When Ti2V3CN4 (P-6m2) is calculated with DFT-r2SCAN, the ΔEf is -1.13 eV/atom.
We ran DFT (LDA) on Ti3MoIr2 (Cmmm) and found that its average volume per atom is 14.4 A^3/atom.
When ordered Ba0.5Ca0.5AuP (P-3m1) is calculated with DFT (LDA) (remark: doubtful: it includes the strain energy of another functional's geometry), the ΔEf is -0.94 eV/atom.
When MgV2O2F8 (C2/m) is calculated with rVV10, the Hill-averaged shear modulus GH is 9.41 GPa, the E_Hill is 25.01 GPa and the Voigt-Reuss-Hill Poisson ratio ν_VRH is 0.329.
When Cs2CaI3Cl (Immm) is calculated with DFT (LDA) (remark: doubtful: it includes the strain energy of another functional's geometry), the ΔEf is -2.02 eV/atom.
We ran LAK on KAg3ZrSe4 (P-43m) (under uniaxial strain of +0.8% in the [110] direction) and found that its theoretical E_gap is 1.63 eV.
We ran DFT (LDA) on V2TaCrNb2C6 (C2) (remark: not the ground state; doubtful: it includes the strain energy of another functional's geometry) and found that its ΔEf is -0.41 eV/atom.
We ran DFT (LDA) on Ga3Al3P2As4 (P3m1) and found that its hole conductivity effective mass (directional harmonic mean) is 0.206 m0.
When TlInTi2O7 (C2) is calculated with DFT-r2SCAN, the ΔEf is -2.37 eV/atom.
When LaCo2Ge2 (I4/mmm) is calculated with HSE12, the lowest q = 0 optical phonon frequency ν_opt (minus sign if imaginary) is 137.9 cm^-1.
When YZrAs2 (R-3m) (fixed YZrP2 cell) is calculated with DFT-HSE06, the lowest q = 0 optical phonon frequency ν_opt (minus sign if imaginary) is 165.1 cm^-1.
We ran DFT-PBEsol on ZrV3B4 (Pmm2) and found that its average volume per atom is 10.0 A^3/atom.
When AlB2P2As (I-4m2) is calculated with AM05, the average volume per atom is 15.0 A^3/atom.
When ZrTiPt (P4/nmm) is calculated with DFT-PBEsol, the average DOS within approximately ±0.2 eV of the Fermi level is 0.621 states/eV per atom, the Hill-averaged shear modulus GH is 61.04 GPa, the E_Hill is 162.6 GPa, the elastic constant C11 is 244.0 GPa, the elastic constant C12 is 119.8 GPa and the elastic constant C13 is 136.7 GPa.
We ran optB88-vdW on NbTi3Si4 (Pm) and found that its ΔEf is -0.65 eV/atom.
When ScGe2SbSe4S (Cm) is calculated with HSE12+SOC, the hole conductivity effective mass (directional harmonic mean) is 0.176 m0.
When Mg2SeS (P-4m2) (4 + 4 superlattice) is calculated with DFT-r2SCAN, the density is 2.726 g/cm3, the mean nearest-neighbour (NN) spacing is 2.504 Å, the cell parameter a is 4.105 Å, the cell length c is 23.08 Å, the average distance between Se and its 4 nearest neighbours is 2.558 Å and the average distance between S and its 4 nearest neighbours is 2.462 Å.
When Sr2AgAu4Sb3 (P-4m2) is calculated with PET-MAD-S 1.6 (machine-learned potential), the average volume per atom is 24.8 A^3/atom.
We ran EAM (force field) on Al4AuCu (I422) and found that its lowest q = 0 optical phonon frequency ν_opt (minus sign if imaginary) is 14.66 cm^-1.
When Zr6WPt (I4/mmm) (on the lattice of Nb6WPt) is calculated with MACE-MPA-0 (machine-learned potential), the lowest q = 0 optical phonon frequency ν_opt (minus sign if imaginary) is 105.1 cm^-1.
When KAg2PTe4 (I-42m) is calculated with DFT-PBEsol, the electron effective mass m* is 0.13 m0.
We ran DFT-r2SCAN on TaAsO5 (P4/n) (remark: doubtful: two programs disagree under PBEsol) and found that its mean nearest-neighbour (NN) spacing is 1.719 Å and its average distance between As and its 4 nearest neighbours is 1.676 Å.
When Hf2VRh9 (P-3m1) is calculated with SevenNet-0 (machine-learned potential), the ΔEf is -0.64 eV/atom.
We ran vdW-DF-C09 on ordered Mn2Ga0.5Al0.5 (Cmmm) and found that its theoretical E_gap is 0.00 eV.
When AuNi5Sn2 (I4/mmm) is calculated with SevenNet-l3i5 (machine-learned potential), the lowest q = 0 optical phonon frequency ν_opt (minus sign if imaginary) is 40.54 cm^-1.
When KGdTe2 (R-3m) (under uniaxial strain of -0.8% in the [0001] direction) is calculated with DFT-PBEsol, the average volume per atom is 34.7 A^3/atom. Experimentally, unstrained KGdTe2 (R-3m) has a volume of 35.66 Å³/atom (diffraction).
We ran DFT-r2SCAN on B8 aluminum arsenide (+2.4% (0001) biaxial strain) and found that its average volume per atom is 18.7 A^3/atom. Experimentally, unstrained AlAs (F-43m) has a volume of 22.67 Å³/atom (diffraction).
When HfZrGe2O8 (I-4m2) (+3% biaxial strain in the (100) plane, other dimensions held) is calculated with DFT-PBEsol, the lowest q = 0 optical phonon frequency ν_opt (minus sign if imaginary) is 127.0 cm^-1, the average ε∞ is 4.553 and the polarization-averaged long-wavelength refractive index is 2.134.
We ran PBEsol+DMFT on MnCu (P4/mmm) and found that its largest long-lived d-shell local moment in the paramagnetic state is 3.545 μ_B and its maximum instantaneous local moment of a d shell is 3.687 μ_B.
When NiPd2Zn (Fm-3m) is calculated with LAK, the net magnetization is 0.24 Bohr magnetons per atom.
When ordered Cd0.75Zn0.25Te (Pmm2) is calculated with MACE-MPA-0 (machine-learned potential), the ΔEf is -0.49 eV/atom.
We ran DFT-HSE06 on GeGa2O4 (Ama2) and found that its theoretical E_gap is 4.65 eV.